Simulation summary

- Al₃Ti₅ (I4/mcm): DFT-r2SCAN total magnetic moment per atom 0.00 μB/atom
- magnesium gallium selenide (R3̄m): rev-vdW-DF2 total magnetic moment per atom 0.00 μB/atom
- DyTlTe₄ (P4/nbm): DFT-HSE06 (remark: 4f levels left out) calculated E_g^dir 1.59 eV, calculated band gap in the presence of spin-orbit coupling 0.43 eV
- antimony telluride (R3̄m), iron-for-antimony substitution (FeSb): the study of a defect (r²SCAN+rVV10, against HSE06's band edges) mid-gap defect formation energy in the most favourable chemical-potential limit 0.22 eV, formation energy of the defect on its preferred site (Fermi level at midgap, most favourable chemical potentials) 0.22 eV
- jervisite (ScNaSi₂O₆), (221̄) surface plane: DFT-r2SCAN E_surf 1.21 J m⁻²
- kusachiite (copper bismuth oxide): r²SCAN+rVV10 calculated electronic band gap 1.26 eV [experiment: band gap 1.75 eV]
- barium manganese arsenide (001) (I4/mmm): DFT-r2SCAN E_surf 0.63 J m⁻²
- Cd24Be5GeSe30 (C2): HSEsol volume per atom 25.7 Å^3/atom
- post-perovskite magnesium metagermanate (Cmcm), copper interstitial (Cuᵢ): the study of a defect (r²SCAN, against HSE06's band edges) mid-gap defect formation energy in the most favourable chemical-potential limit 3.78 eV, interstitial incorporation energy of copper from its elemental phase, with the Fermi level at the centre of the band gap 3.78 eV
- BiOS (112) (I4/mmm): r²SCAN+D4 E_surf 0.61 J m⁻²
- AlLaTeO₆ (P3̄1c): DFT-HSE06 volume per atom 12.9 Å^3/atom
- BiPd₂Te (112̄0) (P6̄m2): r²SCAN+rVV10 E_vac − E_F 4.66 eV
- chalcostibite-type copper antimony diselenide: DFT-HSE06 calculated E_g^dir 1.28 eV, calculated band gap in the presence of spin-orbit coupling 1.17 eV [experiment: band gap 1.09 eV]
- GaZr31N32 (Pm-3m): DFT-r2SCAN modulus of rigidity 155 GPa, modulus of elasticity 388 GPa
- BaBiO(BO3) (Pna21): DFT-r2SCAN calculated electronic band gap 4.23 eV
- Zn3BeO4 (I-42m), neutral Zn vacancy, Zn-rich: DFT-r2SCAN formation energy 5.90 eV
- V3B2 (P4/mbm): DFT-r2SCAN theoretical density 5.93 g/cc, signed distance to the hull of all other phases (positive above) -61 meV/atom, cohesive energy E_c 6.08 eV per atom, total DOS at the Fermi energy 0.31 per eV per atom [experiment: density 5.83 g/cm³ (X-ray)]
- ZnFe₃ (Fm3̄m): DFT-r2SCAN maximum on-site magnetic moment 2.89 μB, volume magnetization μ_0M 1.90 T, magnitude of the spin polarization at the Fermi level 18 %, energy advantage of parallel spin alignment over the best alternative arrangement 124 meV per magnetic atom
- CdAsP (I2₁2₁2₁): DFT-HSE06 N_v*K* for holes (HSE06) 2.0, m_h* in the lightest direction (HSE06) 0.36 m0, largest eigenvalue of the HSE06 hole effective mass tensor 0.83 m0, minimum vertical separation between the two highest valence bands near the VBM (HSE06) 0.51 eV, assured HSE06 complexity factor for holes 1.0, assured DOS mass m_d* for holes from HSE06 0.27 m0
- Ni7Ge3 (C2/m): DFT-r2SCAN total magnetic moment per atom 0.00 μB/atom
- YVB4 (Pbam): DFT-r2SCAN ΔH_f -0.77 eV per atom
- SnHg₆K₂ (P3̄m1): r²SCAN+rVV10 modulus of rigidity 8 GPa, modulus of elasticity 21 GPa
- ordered GeSe₀.₂S₀.₈ (010) (P2₁/c): r²SCAN+rVV10 E_vac − E_VBM 5.06 eV
- CoTiO3 (R-3): r²SCAN+U volume per atom 10.3 Å^3/atom [experiment: volume 10.31 Å³/atom (diffraction)]
- chalcopyrite lithium gallium telluride (I4̄2d): the study of doping limits (r²SCAN, against HSE06's band edges) n-type Fermi-level pinning position below the conduction band edge 0.85 eV, E_F − E_V at the p-type doping limit 0.19 eV, lower of the n-type and p-type doping limits 0.19 eV
- Sc₂La₂BaO₇ (I4/mmm): DFT-r2SCAN ΔH_f -3.67 eV per atom
- RuScP (P6̄2m): DFT-r2SCAN surface energy for the energetically favored orientation and termination 1.58 J m⁻², work function Φ for the most stable facet and termination 3.43 eV
- ZnLa₂BaO₅ (I4/mcm): DFT-HSE06 total magnetic moment per atom 0.00 μB/atom
- BiAu (Pmma): r²SCAN+rVV10 total magnetic moment per atom 0.00 μB/atom
- ordered CdTe₀.₂Se₀.₈ (P3m1): r²SCAN+rVV10 modulus of rigidity 14 GPa, modulus of elasticity 38 GPa
- SrCa2O3 (P-3m1): DFT-r2SCAN bulk modulus K 108 GPa
- PdNiO₂ (R3̄m): DFT-r2SCAN (remark: the magnetic order is undecided) maximum on-site magnetic moment 1.03 μB, volume magnetization μ_0M 0.28 T, magnitude of the spin polarization at the Fermi level 74 %, energy advantage of parallel spin alignment over the best alternative arrangement 2 meV per magnetic atom